Computed values

Compound, Symmetry, Case, Theory, Cell volume per atom [Å^3/atom], experiment
YLuO3, P3m1, -, MACE-MPA-0 (machine-learned potential), 13.3, -
InGa₅N₂As₄, "Pm, no. 6", -, PBEsol, 19.2, -
SnReS2Te2, Pmn21, -, r²SCAN+D3(BJ), 24.7, -
SnYSbS₄, "I-4m2, no. 119", -, PET-MAD-S 1.6 (machine-learned potential), 25.0, -
In₂ZnSnO₄, "P-3m1, no. 164", -, LDA, 15.2, -
wurtzite cadmium(II) selenide, "P6₃mc, no. 186", Cmc21 symmetry before relaxation, SCAN, 28.7, volume = 28.05 Å³/atom (diffraction)
IrCoNiSi₆, "I4mm, no. 107", under 6 GPa, MACE-MPA-0 (machine-learned potential), 13.5, -
Gd₂O₂Te (gadolinium oxytelluride), "I4/mmm, no. 139", -, MACE-MPA-0 (machine-learned potential), 20.0, volume = 19.67 Å³/atom (diffraction)
SnSi3, Pmma, -, PBE, 23.7, -
w-boron nitride, "P6₃mc, no. 186", -1.2% (0001) biaxial strain, PET-OMAD-S (machine-learned potential), 5.7, unstrained BN (F-43m): volume = 5.91 Å³/atom (diffraction)
YScTa₂O₈, "C2, no. 5", -, MACE-MPA-0 (machine-learned potential), 12.0, -
fcc palladium, -, -, GFN1-xTB (tight binding), 15.8, volume = 14.71 Å³/atom (diffraction)